DFT results

MACE-MPA-0+D3(BJ) (machine-learned potential) run on elemental sulfur (S) in P3₂21, P = 1 GPa finished: volume = 23.9 A^3/atom [observed: S (Fddd) at ambient pressure: volume = 25.32 Å³/atom (diffraction)]
DFT-HSE06 run on CdInSbTe in R3m finished: volume = 35.1 A^3/atom
DFT-PBEsol run on ScInO₃ in P2/m, at the lattice parameters of GaInO₃ (remark: doubtful) finished: hole effective mass (harmonic mean over directions) = 1.772 m_0
PBEsol+U run on MgMnF6 in Fm-3m, spins up-up-down-down finished: maximum site-projected spin moment = 2.873 μB, energy relative to the ferromagnetically initialized state = -1.610 meV per Mn atom
DFT-PBEsol run on U₂Pt₂In in P4/mbm (remark: not the ground state) finished: heat of formation = -0.40 eV per atom
SevenNet-l3i5+D3(BJ) (machine-learned potential) run on SbICl₆ in P4̄2₁m finished: frequency of the lowest Γ-point optical mode (negative values denote imaginary frequencies) = 21.14 1/cm
PET-OMAD-S (machine-learned potential) run on Sn₃Si₄C₂Ge₅ in R3m finished: Hill shear modulus = 34.25 GPa, VRH Young's modulus = 89.41 GPa, C11 = 114.2 GPa, C12 = 52.28 GPa, C13 = 49.86 GPa, C33 = 163.6 GPa
DFT-PBEsol run on TiTlBr6 in R-3 finished: calculated band gap = 0.00 eV
PET-MAD-S 1.6 (machine-learned potential) run on Na₂MgZrSeS₃ in Pm finished: volume = 20.9 A^3/atom
DFT-PBEsol run on CoPt₂Ni₉ in P3̄m1, ε_biax = -0.5% in the (0001) plane finished: mean density of states in a window of roughly ±0.4 eV centred on EF = 1.429 states/eV per atom, spin polarisation in the vicinity of the Fermi level = -57.92 %, maximum site-projected spin moment = 1.875 μB, strain energy = 0.860 meV atom⁻¹, ⟨σ∥⟩ (tension positive) = -2.474 GPa
vdW-DF-C09 run on stannite-type CuMn2InSe4 in I-42m, +1% uniaxial strain along [110], other dimensions held finished: maximum site-projected spin moment = 4.449 μB
vdW-DF-cx run on Sr2FeTaO6 in P4/mmm, +2% biaxial strain in the (001) plane (remark: doubtful) finished: strain energy = 11.29 meV atom⁻¹, ⟨σ∥⟩ (tension positive) = 6.846 GPa
SCAN run on LaLiCdAs₂ in P3m1, ε_biax = +1.5% in the (0001) plane finished: hole effective mass (harmonic mean over directions) = 0.257 m_0
DFT-HSE06 run on MnFePd₃Ni₃ in C2/m (remark: doubtful: the cell isn't fully relaxed) finished: magnetization M = 1.38 μ_B/atom
MN15-L run on B20 ruthenium monosilicide, (111) in-plane biaxial strain of +1.5%, no out-of-plane cell relaxation finished: calculated direct gap Eg,dir = 0.407 eV [observed: unstrained RuSi (P213): band gap = 0.26 eV (electrical transport)]
DFT-HSE06 run on KLaHf₂O₆ in P4/mmm, at the lattice parameters of KLaTi₂O₆ finished: calculated band gap = 5.21 eV
MN15-L run on ZrTa₂Fe₃ in P4/mmm (remark: doubtful) finished: mean density of states in a window of roughly ±0.2 eV centred on EF = 0.806 states/eV per atom, spin polarisation in the vicinity of the Fermi level = -31.40 %, maximum site-projected spin moment = 2.353 μB
DFT (LDA) run on CuAu₂Sn₄ in R3̄m (remark: doubtful: it includes the strain energy of another functional's geometry) finished: heat of formation = -0.05 eV per atom
HSE06+D3(BJ) run on W₃NbSe₈ in P6̄m2 finished: calculated band gap = 0.00 eV
DFT-PBEsol run on Zn₄MnSe₄Te in I4̄ finished: hole effective mass (harmonic mean over directions) = 0.208 m_0, Hill shear modulus = 23.53 GPa, VRH Young's modulus = 62.38 GPa, C11 = 85.63 GPa, C12 = 43.67 GPa, C13 = 49.74 GPa
vdW-DF-C09 run on Ga2IBr in C2/m finished: hole effective mass (harmonic mean over directions) = 0.130 m_0
PET-OMat-S (machine-learned potential) run on Ti₄MoSe₈ in C2/m finished: frequency of the lowest Γ-point optical mode (negative values denote imaginary frequencies) = 94.74 1/cm
DFT (LDA) run on Pb₄GeSe₅ in I4 (remark: doubtful: it includes the strain energy of another functional's geometry) finished: heat of formation = -0.48 eV per atom
DFT-r2SCAN run on dimagnesium silicide (Mg₂Si) in Fm3̄m finished: bulk modulus = 59 GPa [observed: bulk modulus = 55 GPa]